Calculated properties

Crystal  Symmetry  System  Functional  Atomic volume [Å3/atom]  experimental value
TiWNi2Al4  Pmm2  -  HSE06 hybrid DFT  13.8  -
TaTiRh2  P4/mmm  -  PET-OMat-S (machine-learned potential)  15.7  -
CuZnGaSe3  Cc  -  PET-OMat-S (machine-learned potential)  23.0  -
C4N5S3  P-1  P = 4.5 GPa  rVV10  11.8  C4N5S3 (P-1) at ambient pressure: volume = 13.91 Å³/atom (293 K, diffraction)
C9H6FeO8  P-1  P = 0.5 GPa  rVV10  11.0  C9H6FeO8 (P-1) at ambient pressure: volume = 11.81 Å³/atom (100 K, diffraction)
Na2ZnSnSe4  I-42m  -  MACE-MPA-0 (machine-learned potential)  25.3  -
Hf3V2C4N  R3m  -  DFT (PBEsol)  10.7  -
PtN2  Pa-3  -1.5% biaxial strain in the (111) plane  DFT-LDA  8.9  -